DFT (PBEsol) run on Au₂BiScO₄ [P-3m1] finished: calculated minimum vertical band gap = 1.698 eV
PET-OMat-S (machine-learned potential) run on Hf₃ZrSe₇Te, sheet, ε_biax = +2.4% in plane finished: total energy per atom referenced to zero strain = 10.56 meV/atom, avg. in-plane σ_2D (tension > 0) = 1.599 N/m
DFT (PBEsol) run on dicobalt phosphide [Pnma], under uniaxial strain of -2.25% in the [001] direction finished: longest P–X distance (X = first-shell neighbor) = 2.499 Å, average transverse strain = 0.909 %
revPBE run on Sr2PdO3 [Immm], +3.6% biaxial strain in the (001) plane (remark: doubtful: the gap is so narrow that the bands may be crossed or inverted) finished: calculated band gap = 0.10 eV
DFT (PBE) run on NaMnF₄ [P2₁/c], (001) plane strained biaxially by +3%, remaining dimensions unchanged finished: average nearest-neighbour interatomic distance = 1.945 Å, minimum first-shell distance around Mn = 1.853 Å, longest Mn–X distance (X = first-shell neighbor) = 1.893 Å
PET-OMat-S (machine-learned potential) run on CsTaS3 [P63mc], +1% biaxial strain in the (0001) plane finished: total energy per atom referenced to zero strain = 0.519 meV/atom, average of the two in-plane principal stresses (tension taken as positive) = 0.263 GPa
rigid-ion Morse (force field) run on Mg₆ZnO₇ [R-3m], -1.5% isotropic strain within the (10-10) plane finished: total energy per atom referenced to zero strain = 4.785 meV/atom, average of the two in-plane principal stresses (tension taken as positive) = -5.534 GPa
DFT (PBE) run on KNaIn₇ [P3m1] finished: DOS near E_F (about ±0.2 eV) = 0.473 states/eV per atom
DFT (PBEsol) run on Fe₂IrCo [Cmmm] (remark: doubtful) finished: b-axis length = 11.97 Å
MACE-MPA-0 (machine-learned potential) run on CdHgAsI [R3m], +2.25% isotropic strain within the (11-20) plane finished: total energy per atom referenced to zero strain = 4.989 meV/atom, average of the two in-plane principal stresses (tension taken as positive) = 0.939 GPa
WC run on α-cristobalite GeO2 [P41212] finished: V/N = 14.9 Å3/atom [expt.: GeO2 (P42/mnm): volume 9.20 Å³/atom (diffraction)]
PET-OMat-S (machine-learned potential) run on Sr₂VPtO₆ [P4/mmm] finished: lowest optical-branch frequency at the BZ center (negative for an imaginary mode) = -251.9 cm^-1
DFT (PBE) run on MnP-type nickel monosilicide [Pnma], 3 GPa finished: DOS near E_F (about ±0.2 eV) = 0.269 states/eV per atom
revPBE run on rocksalt zirconium(IV) carbide finished: DOS near E_F (about ±0.2 eV) = 0.154 states/eV per atom, ⟨v_F⟩ = 5.666 10⁵ m/s, Voigt–Reuss–Hill shear modulus = 162.9 GPa, isotropic Young's modulus in the Voigt–Reuss–Hill (VRH) scheme = 390.8 GPa, c11 = 451.2 GPa, c12 = 99.84 GPa [expt.: shear modulus 168 GPa (average shear modulus), Young's modulus 407 GPa (cubic, polycrystal, 293 K), C11 472 GPa (single crystal, 298 K, carbon-deficient, ZrC0.89 to ZrC0.94), C12 98.7 GPa (rock salt, single crystal)]
HSE06 hybrid DFT run on HfTiS₄ [P-3m1] finished: calculated minimum vertical band gap = 1.157 eV
DFT (PBE) run on CuAl2-type Ta2Ni [I4/mcm] finished: V/N = 15.7 Å3/atom [expt.: volume 15.69 Å³/atom (diffraction)]